DFT results

tetragonal dimanganese antimonide (P4/nmm) / BLYP / enthalpy of formation 0.1 eV atom⁻¹; vs experimental value: formation enthalpy = -7.8 kcal/mol (298 K)
tetragonal CsPb2Br5 / revPBE+D3, Reuss's bound, as under hydrostatic pressure / B_0 13 GPa; vs experimental value: bulk modulus = 11.5 GPa (tetragonal layered, high-pressure diffraction)
Hf3 Si2 (P4/mbm) / LAK / length of lattice vector a 7.043 Å / c-axis lattice parameter 3.708 Å; vs experimental value: a = 7 Å (U3Si2 type)
LuRh2 Laves phase / LAK / mean atomic volume 18 Å³ per atom; vs experimental value: volume = 16.99 Å³/atom (diffraction)
FeSO4 (Pnma) / PBE+D3 (remark: D3 may have made this false) / enthalpy of formation -1.3 eV atom⁻¹; vs experimental value: FeSO4 (phase not stated): formation enthalpy = -928.4 kJ/mol, or -1.604 eV/atom (298 K)
trinickel boride (Pnma) / DFT (r2SCAN) / enthalpy of formation -0.2 eV atom⁻¹; vs experimental value: formation enthalpy = -88.9 kJ/mol, or -0.23 eV/atom (orthorhombic, 298 K)
portlandite calcium hydroxide / vdW-DF2 / shear modulus (isotropic average) 20.4 GPa / orientation-averaged Young's modulus 50.8 GPa / effective isotropic Poisson ratio 0.243 / second-order elastic constant C11 100 GPa / second-order elastic constant C12 30.7 GPa / second-order elastic constant C13 10.4 GPa; vs experimental value: shear modulus = 20.9 GPa (single crystal, Brillouin scattering), Young's modulus = 52.2 GPa (single crystal, Brillouin scattering), Poisson's ratio = 0.225 (portlandite, polycrystal average from single-crystal elastic constants, Brillouin spectroscopy), C11 = 102.8 GPa (single crystal, Brillouin scattering), C12 = 36.18 GPa (portlandite), C13 = 8.4 GPa (portlandite, single crystal, Brillouin spectroscopy)
hexagonal Sc3In (P6_3/mmc) / r2SCAN+D4 / magnetization M 0.5 μB per atom; vs experimental value: saturation moment per atom = 0.0413 μB
thorium oxytelluride (P4/nmm) / HSE06+D3 / mean atomic volume 21 Å³ per atom; vs experimental value: volume = 21.27 Å³/atom (100 K, diffraction)
SrCd2Sb2 (P-3m1) / BEEF-vdW / length of lattice vector a 4.842 Å / c-axis lattice parameter 7.954 Å; vs experimental value: a = 4.709, c = 7.822 Å (diffraction)
In1 Na1 Te2 (I4/mcm) / DFT (PBE) / length of lattice vector a 8.418 Å / c-axis lattice parameter 7.273 Å; vs experimental value: a = 8.33, c = 7.27 Å
B1 thorium monocarbide / r2SCAN+D4 / mean atomic volume 19 Å³ per atom